crystal	space group	system	experiment	method	remark	result
Fe₂Pt₈Co₅Ni	I-42m, #121	-	-	EAM (force field)	-	V/N 12.8 A^3/atom
BiIr₂NbS₈	-	point defect v(Ir)[0] (site 2 of 2) in a sheet, 36-atom simulation cell	-	PBE0	-	ionisation energy 6.64 eV
hcp copper	-	(0001) face, d_slab = 19.1 Å	Cu (Fm-3m): work function = 4.48 eV (approximate, photoelectric threshold)	GGA-PBE	-	electron work function 4.77 eV
ordered Ge₀.₅Si₀.₅O₂	P-42₁m, #113	(1 0 0) face, d_slab = 8.6 Å	-	r²SCAN	-	electron affinity 5.20 eV
ScCd₃	P6₃/mmc, #194	(0001) face, d_slab = 7.2 Å	-	GGA-PBEsol	doubtful	electron work function 4.06 eV
Hf3Zr3SiC2N3	Cm	-	-	PET-OMAD-S (machine-learned potential)	-	V/N 13.1 A^3/atom
BiInSe₃	R3m, #160	free-standing 2D crystal, 2 monolayers	-	PBE+D3(BJ)	doubtful	ionisation energy 5.29 eV
AlVC2	R3m	(11-20) surface, 9.8 Å film	-	GGA-PBEsol	-	γ_surf 2.16 J m⁻²
TiVO₄	Cmmm, #65	(1 0 0) face, d_slab = 12.9 Å	-	GGA-PBEsol	-	γ_surf 0.42 J m⁻²
BaMg₂Tl	Fm-3m, #225	point defect Sn(Tl), on 1 of 8 sublattice sites	-	GGA-PBE	-	density of electronic states g(E) within roughly 0.4 eV on either side of the Fermi level 0.421 states/eV per atom
ordered Ge₀.₇₅Si₀.₂₅	P3m1, #156	(11-20) face, 12.0-Å-thick slab passivated with hydrogen	-	GGA-PBE	-	E_surf with the bulk solid and H₂ molecules as reference states 0.298 J m⁻²
MgSn5O6	Pm	-	-	MACE-MPA-0+D3(BJ) (machine-learned potential)	-	shear modulus (VRH average) 20.13 GPa; Young's modulus (Voigt–Reuss–Hill average) 53.15 GPa; Poisson's ratio (Hill) 0.320
ceric oxide	I4₁/amd, #141	(1 0 0) face, d_slab = 8.5 Å	CeO2 (Fm-3m): electron affinity = 4 eV (from conduction band minimum versus vacuum)	revPBE+D3(BJ)	-	electron affinity 3.62 eV
MnCoB4	Pmm2	(110) surface, 4.7 Å film	-	r²SCAN	doubtful: it includes the strain energy of another functional's geometry	γ_surf 2.51 J m⁻²
ordered Mg₀.₄Cd₀.₄Hg₀.₂Te₀.₂Se₀.₈	C2, #5	(1 0 0) face, d_slab = 19.4 Å	-	r²SCAN	doubtful: the cells may differ in a second way, such as a distortion that only some of them made, so their differences needn't come from the stated change	electron affinity 4.62 eV
ordered CdS₀.₅Se₀.₅	P3m1, #156	(11-20) face, d_slab = 8.6 Å	-	GGA-PBE	-	ionisation energy 5.97 eV
YTaC₂	R-3m, #166	(10-10) face, d_slab = 4.7 Å	-	LDA	-	electron work function 4.17 eV
TiSiN2O	Cc	Ge substituting for Si, 1 in 6	-	GGA-PBEsol	-	lattice parameter a 9.584 Å; b-axis lattice constant 5.839 Å; cell length c 5.108 Å; doped-site bond distance d_avg, averaged over the 4 nearest neighbours 1.814 Å; relative change in volume per atom 1.423 %
C15 ZrFe₂	-	point defect Ta(Zr), 25% Ta substitution	-	MS2	doubtful: this method may have relaxed the cell to another structure than the given one	density of electronic states g(E) within roughly 0.4 eV on either side of the Fermi level 0.686 states/eV per atom; spin polarisation near the Fermi level 2.21 %; total spin magnetic moment of the cell 11.5 μB; maximum local spin moment 1.764 μB
trigonal antimony(III) iodide	-	free-standing 2D crystal, 1 ML	bulk SbI3 (R-3): band gap = 2.1 eV (single crystal, 295 K, optical absorption)	PBE+D3(BJ)	-	calculated VBM–CBM gap 2.19 eV
GeCrTe₃	-	vanadium replacing Cr in a sheet, on 1 of 6 sublattice sites	-	GGA-PBE	-	calculated largest eigenvalue gap in the neighborhood of the Fermi level 0.248 eV; calculated HOMO-LUMO gap 0.016 eV
berndtite (stannic sulfide)	P-3m1, #164	free-standing 2D crystal, 2 monolayers	SnS2 (P-3m1): ionisation energy = 6.44 eV (single crystal, 300 K, slight surface contamination, possible band bending, XPS)	HSE06@PBE	-	ionisation energy 7.28 eV
ordered PbS₀.₈Te₀.₂	C2/m, #12	-	-	PW91	-	calculated direct band gap 0.591 eV
ordered AlSe₀.₅S₀.₅	Pmn2₁, #31	(1 0 0) face, d_slab = 7.5 Å	-	GGA-PBE	-	γ_surf 0.51 J m⁻²
MgCr₂Se₄	Fd-3m, #227	-	-	MACE-MPA-0 (machine-learned potential)	-	shear modulus (VRH average) 19.48 GPa; Young's modulus (Voigt–Reuss–Hill average) 53.13 GPa; c11 80.06 GPa; c12 57.50 GPa; c44 28.08 GPa; Poisson's ratio (Hill) 0.364
GeC	P63/mmc	sheet, 1 layer	-	HSE06@PBE	-	electron affinity 2.40 eV
HfTaRe	Imma, #74	-	-	GGA-PBEsol	-	lattice parameter a 5.283 Å; b-axis lattice constant 5.474 Å; cell length c 7.501 Å; density ρ 16.71 g cm⁻³; mean distance to the closest neighbouring atom 2.800 Å; average distance from Ta to its 6 nearest neighbors 2.693 Å
ordered Sb₂Se₁.₅Te₁.₅	C2/m, #12	free-standing 2D crystal, 1 ML	-	PBE+D3	-	ionisation energy 4.80 eV
wurtzite aluminium antimonide	-	-	AlSb (F-43m): formation enthalpy = -50.2 kJ/mol	r²SCAN	-	formation energy -0.25 eV atom⁻¹
SnPbGe₂Se₄	P4/mmm, #123	-	-	GGA-PBEsol	-	V/N 24.8 A^3/atom
ordered CoGa₀.₅Al₀.₅	P4/mmm, #123	(1 1 0) face, d_slab = 6.1 Å	-	LDA	-	density of electronic states g(E) within roughly 0.2 eV on either side of the Fermi level 0.967 states/eV per atom
anti-ThCr2Si2-type La₂BiO₂	-	point defect Sb(Bi), on 1 of 5 sublattice sites	-	r²SCAN	-	substitutional energy -0.13 eV